| formula | space group | experiment | theory | result |
|---|---|---|---|---|
| monoclinic KC2N2I | C2/m | - | HSE06 hybrid DFT | theoretical least direct gap 6.01 eV |
| Si(OH)F3 | C2221 | - | r2SCAN meta-GGA | theoretical least direct gap 7.52 eV |
| monoclinic NaAsS2 | Cc | NaAsS2 (P21/c): band gap = 2.23 eV | HSE06 hybrid DFT | theoretical least direct gap 2.25 eV |
| Na2As2SeS3 | P1 | - | HSE06 hybrid DFT | theoretical least direct gap 1.88 eV |
| monoclinic KAuI3 | C2/m | - | HSE06 hybrid DFT | theoretical least direct gap 1.04 eV |
| Cs2HfCl6 | Fm-3m | optical gap = 5.6 eV (powder, photoluminescence excitation maximum of the intrinsic 375 nm emission) | HSE06 hybrid DFT | theoretical least direct gap 5.53 eV |
| orthorhombic LiIO2F2 | Cmcm | - | HSE06 hybrid DFT | theoretical least direct gap 5.89 eV |
| orthorhombic LaSeBr | Pnma | - | HSE06 hybrid DFT | theoretical least direct gap 3.21 eV |
| orthorhombic TiP2Se2S4 | Fdd2 | - | HSE06 hybrid DFT | theoretical least direct gap 2.14 eV |
| rhombohedral Rb2K2CdP2 | R-3m | - | HSE06 hybrid DFT | theoretical least direct gap 1.60 eV |
| monoclinic TlBa2BiS4 | Cm | - | HSE06 hybrid DFT | theoretical least direct gap 1.80 eV |
| SeO2 | Pna21 | - | HSE06 hybrid DFT | theoretical least direct gap 4.43 eV |
| monoclinic Ga2S3 | C2 | Ga2S3 (monoclinic, Cc): band gap = 3.05 eV (single crystal, 300 K, thermoreflectance) | HSE06 hybrid DFT | theoretical least direct gap 2.92 eV |
| rhombohedral KTa(BO3)2 | R-3 | - | HSE06 hybrid DFT | theoretical least direct gap 5.15 eV |
| Al2SbAs | R3m | - | HSE06 hybrid DFT | theoretical least direct gap 1.13 eV; theoretical band gap with spin-orbit coupling 0.91 eV |
| trigonal SrMg5SbAs3 | P3m1 | - | HSE06 hybrid DFT | theoretical least direct gap 1.68 eV |
| monoclinic AgC2O2 | C2/m | - | HSE06 hybrid DFT | theoretical least direct gap 2.41 eV |
| triclinic AgC4N3 | P-1 | - | HSE06 hybrid DFT | theoretical least direct gap 3.97 eV |
| monoclinic CaAl2O4 | P21/m | CaAl2O4 (monoclinic, P21/c): density = 2.98 g/cm³ (298 K) | HSE06 hybrid DFT | theoretical least direct gap 6.92 eV; density 3.64 g/cm³; energy above competing phases 0 meV/atom |
| rhombohedral K2B12H3I9 | R3 | - | HSE06 hybrid DFT | theoretical least direct gap 3.82 eV |
| monoclinic ThSe2 | P21/m | - | HSE06 hybrid DFT | theoretical least direct gap 2.92 eV |
| monoclinic NbS2Cl2 | C2/m | - | r2SCAN+rVV10 | theoretical least direct gap 1.64 eV |
| rhombohedral ordered Ba0.5Sr0.5TiO3 | R3m | Ba0.5Sr0.5TiO3 (alloy, Pm-3m): smallest direct gap = 3.96 eV (film, optical transmittance) | r2SCAN meta-GGA | theoretical least direct gap 2.63 eV |
| SrIrH7 | P21/m | - | HSE06 hybrid DFT | theoretical least direct gap 3.92 eV |